DFT results

According to LDA, AgCu2SbSe4 in I-42m has a density of states within about 0.4 eV of the Fermi level of 0.310 states/eV per atom.
At the revTPSS level, neutral interstitial oxygen in tetragonal SnPtBaGe2 in I4mm (25-atom supercell) shows a density of states within about 0.4 eV of the Fermi level of 0.352 states/eV per atom.
According to HSE06, the (110) surface of ZnGaBi in F-43m (13.9 Å film) has a theoretical band gap of 0.00 eV.
According to HISS, the (010) facet of orthorhombic zinc tin trioxide in Pnc2 (11.7 Å thick) has a theoretical smallest direct gap of 3.413 eV. As measured, bulk ZnSnO3 (R-3) has an optical gap of 3.7 eV (at an unstated temperature, by optical absorption).
According to r2SCAN, tetragonal Zn7AgBa2 in P-4m2 has a density of states within about 0.4 eV of the Fermi level of 0.572 states/eV per atom.
According to PBEsol, the (11-20) facet of hexagonal FeTaB4 in P6/mmm (4.6 Å thick) has a surface energy of 2.94 J/m².
At the r2SCAN level, the (11-20) facet of rhombohedral NbTi3C2N2 in R3m (4.6 Å thick) shows a surface energy of 3.35 J/m².
According to r2SCAN, neutral sulfur on the arsenic site in a sheet of MnAsS4 (36-atom supercell) has a work function of 5.68 eV.
According to r2SCAN, Sr2NiGe in R3m has a density of states within about 0.2 eV of the Fermi level of 0.829 states/eV per atom and a mean Fermi velocity of 2.694 10⁵ m/s.
According to HSE06, a gallium-for-zinc substitution in rhombohedral ordered Cd0.25Hg0.5Zn0.25S in R3m (1 out of 4) has a theoretical widest gap near the Fermi level of 0.961 eV and a theoretical gap between filled and empty levels of 0.000 eV.
At the HSEsol level, a 2D sheet of InSiTeS2 shows a theoretical band gap of 2.23 eV.
At the HSE06 level, the (10-10) facet of trigonal MoZrN2 in P31m (15.1 Å thick) (remark: doubtful: it includes the strain energy of another functional's geometry) shows a surface energy of 3.19 J/m².
According to r2SCAN, Cu8Sn3 in C2/m has a volume of 14.4 Å³ per atom.
At the PET-MAD-S 1.6 (machine-learned potential) level, neutral molybdenum on the tungsten site (next to 7 Mo and 1 W) in orthorhombic ordered W0.1875Mo0.8125 in Amm2 (supercell of 32 atoms, under molybdenum-rich conditions) shows a formation energy of 0.01 eV.
At the HSE06 level, a mercury-for-zinc substitution in hexagonal ZnFrAs in P63/mmc (1 out of 8) shows a theoretical widest gap near the Fermi level of 0.483 eV and a theoretical gap between filled and empty levels of 0.483 eV.
At the HSE06 level, the (110) facet of cubic SrBaSi in F-43m (5.5 Å thick) shows an ionization potential of 2.56 eV.